Simulation summary

At the r²SCAN level, TiCrP8 (space group C2) (remark: doubtful) shows a magnetic moment of 0.03 μB/atom.
According to PBEsol+U+SOC, PuOCl (space group P4/nmm) has a magnetic moment of 1.53 μB/atom.
According to OFR2, CeGa2 (space group P6/mmm) has a magnetic moment of 0.29 μB/atom. When CeGa2 (P6/mmm) is measured, the saturation moment per atom is 0.4667 μB.
At the HSE level, a film, in (100) orientation, of ZrCo2P2 (about 7 Å thick (on the ordered crystal's own axes), with Mn for the outermost Co) shows a magnetic moment of 0.91 μB/atom.
According to HSE, a (100) film of ZrMnPt2 (about 8 Å thick) has a magnetic moment of 1.16 μB/atom.
According to rVV10, a sheet of MgMoF6 (space group C2/m) (1 layer) has a magnetic moment of 0.25 μB/atom.
At the PBEsol+SOC level, the (010) surface of HfTiNiSi3 (space group Amm2) (3.7 Å film) shows a magnetic moment of 0.30 μB/atom.
According to vdW-DF2, Mn2Co2SiGe (11-20) (space group P-6m2) (7.9 Å film) has a magnetic moment of 0.94 μB/atom.
According to r²SCAN, TiCo5 (100) (space group Cmmm) (3.5 Å film) (remark: doubtful) has a magnetic moment of 1.22 μB/atom.
According to WC, Fe2Co2PtNi (10-10) (space group P-3m1) (3.5 Å film) has a magnetic moment of 1.77 μB/atom.
At the WC level, the (0001) surface of Li2NiO2 (space group P-3m1) (4.9 Å film) shows a magnetic moment of 0.40 μB/atom.
According to GGA-PBEsol, Zr2V2CuAg3Ga8 (space group Fmm2) has a magnetic moment of 0.06 μB/atom.
At the TM level, TiAlIr2Co8 (space group P-4m2) shows a magnetic moment of 1.10 μB/atom.
At the r²SCAN level, Zr3RuFe2 (space group P4/mmm) shows a magnetic moment of 0.26 μB/atom.
According to BEEF-vdW, the (110) surface of MnCu2Ga (space group Fm-3m) (6.2 Å film) has a magnetic moment of 0.96 μB/atom.
According to rVV10, Co3NiO8 (space group R-3m) has a magnetic moment of 0.24 μB/atom.